Computed values

Crystal	Space group	Case	measured	Method	Average volume per atom [Å³ per atom]
Pb4H6Cl10Si4	#2	-	-	PET-OMat-S+D3(BJ) (machine-learned potential)	26
L11 PtCu	#166	+1.6% biaxial strain in the (10-10) plane	-	OFR2	14
Na2CaGe	#225	-	-	GGA-PBEsol	24
LiLa2RuO6	#14	-2.4% biaxial strain in the (001) plane	unstrained LiLa2RuO6 (P21/c): volume = 12.20 Å³/atom (diffraction)	r²SCAN	12